First-principles data

At the PBEsol level, cubic CoMn2Cr [Fm-3m] (+2.4% biaxial strain in the (110) plane, other dimensions held) (remark: doubtful) shows an orbital moment of the most magnetic element of 0.013 μB, an energy relative to the unstrained cell of 16.67 meV/atom and a mean in-plane stress, positive in tension of 9.661 GPa. At the PBEsol level, orthorhombic NiCoZr2 [Amm2] (-3% uniaxial strain along [001], other dimensions held) shows a density of states within about 0.2 eV of the Fermi level of 0.787 states/eV per atom, a mean Fermi velocity of 3.236 10⁵ m/s, an energy relative to the unstrained cell of 9.427 meV/atom and a uniaxial stress, positive in tension of -6.566 GPa. At the HSE12s level, tetragonal NiPt4Fe5 [P4/mmm] (+1.5% uniaxial strain along [001]) shows a density of states within about 0.2 eV of the Fermi level of 0.400 states/eV per atom, a spin polarisation near the Fermi level of -46.50 % and a largest spin moment on one atom of 3.551 μB. At the PBEsol level, CsPo [Pbam] shows a transverse speed of sound in a polycrystal of 1.141 km/s and an elastic Debye temperature of 106.3 K. At the SCAN+rVV10 level, trigonal TaYN2 [P3m1] (P3m1 order with 12% unlike pairs) (remark: doubtful: it includes the strain energy of another functional's geometry) shows a formation energy of -1.43 eV per atom. According to EAM (force field), tetragonal CuPt4Ni3 [P4/mmm] has a volume of 12.7 Å³ per atom. At the SevenNet-0 (machine-learned potential) level, trigonal Ga4B2As5Sb [P3m1] shows a volume of 20.7 Å³ per atom. According to SevenNet-0 (machine-learned potential), tetragonal AuNiZrSi2 [I-4m2] (remark: without LO-TO splitting) has a highest zone-center phonon of 542 cm⁻¹. According to PBEsol, Mg2BeZn2Te5 [I-4m2] (-2.4% uniaxial strain along [110]) has a calculated smallest direct gap of 1.769 eV. According to MACE-MPA-0 (machine-learned potential), tetragonal Eu2STe [P4/mmm] has a volume of 30.5 Å³ per atom. According to PBEsol+D3(BJ), rhombohedral GaHgSbSe [R3m] (remark: without LO-TO splitting) has a highest zone-center phonon of 246 cm⁻¹. At the r²SCAN+D3(BJ) level, triclinic C12H12N2Te2 [P-1] (+2.4% uniaxial strain along [001]) shows a hole mass (harmonic mean over directions) of 1.320 m_e. At the r²SCAN+rVV10 level, monoclinic C18H19Br2FeN6O3S2 [Cc] (remark: doubtful: the run may have ended in a false, metastable or unconverged electronic or spin state) shows a magnetic moment of 0.10 μB per atom. At the PET-OMAD-S (machine-learned potential) level, Zr4TaC4 [I4/m] shows a lowest optical phonon at the zone centre (negative if imaginary) of 123.8 cm⁻¹. At the HSE06@PBE level, tetragonal BiMgK [P4/nmm] shows a calculated band gap of 1.07 eV. Experiment gives BiMgK (P4/nmm) a band gap of 0.02 eV (single crystal, 5.2 K, scanning tunnelling spectroscopy). According to LDA, tetragonal Cu2NiTi [P4/nmm] (remark: doubtful: it includes the strain energy of another functional's geometry) has a formation energy of -0.19 eV per atom. At the TM level, Y3PdNiCuGa3 [P-6] shows a formation energy of -0.68 eV per atom. At the TM level, tetragonal SnCuPd2 [P4/mmm] shows a formation energy of -0.45 eV per atom. At the r²SCAN level, tetragonal Sn4AgCo15 [P4/mmm] (remark: doubtful) shows a formation energy of 0.21 eV per atom. According to r²SCAN, orthorhombic VLuPO [Pmma] (-1% biaxial strain in the (100) plane) has a magnetic moment of 0.00 μB per atom. According to PET-OMat-S (machine-learned potential), orthorhombic CSi5 [C222] has a volume of 16.5 Å³ per atom. According to PET-OMAD-S (machine-learned potential), rhombohedral Te [R-3] (at 2 GPa) has a volume of 30.6 Å³ per atom. When Te (P3121) at ambient pressure is measured, the volume is 33.94 Å³/atom (diffraction). According to TPSS, SnTe2 [P63/mmc] (remark: doubtful) has a density of states within about 0.2 eV of the Fermi level of 0.422 states/eV per atom. According to PBEsol, monoclinic Co2CrTe4 [C2/m] has a density of 8.091 g/cm³, a mean distance to the nearest neighbour of 2.564 Å, a lattice constant a of 12.61 Å, a lattice constant b of 3.876 Å, a lattice constant c of 6.693 Å and a β of the conventional cell of 121.4 °. At the r²SCAN level, V2PdLi [P4/mmm] (remark: doubtful) shows a mean Fermi velocity of 3.338 10⁵ m/s. According to LDA, HfZrPtTe6 [P3m1] has a density of states within about 0.2 eV of the Fermi level of 0.302 states/eV per atom. At the r²SCAN level, tetragonal SnV7 [I4/mmm] shows a calculated band gap of 0.00 eV. At the SevenNet-0 (machine-learned potential) level, orthorhombic PbSi5 [Fmm2] shows a volume of 25.5 Å³ per atom. According to LMBJ, tetragonal AlGaTe2 [I4/mcm] has an electron effective mass of 0.53 electron masses. At the PET-OMat-S (machine-learned potential) level, tetragonal Pt6TiMg [P4/mmm] shows a bulk modulus of 206 GPa. According to PET-OMat-S (machine-learned potential), tetragonal Ag2LiMg3 [P4/mmm] has a volume of 18.9 Å³ per atom. According to r²SCAN, trigonal Al5CuIrTi [P3m1] (+1% biaxial strain in the (0001) plane) has a density of states within about 0.2 eV of the Fermi level of 0.427 states/eV per atom, an energy relative to the unstrained cell of 2.220 meV/atom and a mean in-plane stress, positive in tension of 2.014 GPa.